MACE-MPA-0 (machine-learned potential) gives trigonal CdHg2Te3 in No. 156 an atomic volume of 37 Å^3/atom.
SevenNet-l3i5 (machine-learned potential) predicts that orthorhombic FeCoPdCu in No. 47 (remark: doubtful: it relaxed to a cell whose proportions differ from the given one's by over 8%) has an atomic volume of 13 Å^3/atom.
MACE-MPA-0 (machine-learned potential) gives trigonal Mg2CdZnO4 in No. 156 (ordered P3m1 structure with 10% unlike-atom pairs) an atomic volume of 13 Å^3/atom.
r²SCAN predicts that NbNi3 in Pmmn (+1.5% biaxial strain in the (001) plane) has an atomic volume of 12 Å^3/atom. In the lab, unstrained NbNi3 (Pmmn) shows a volume of 12.32 Å³/atom (diffraction).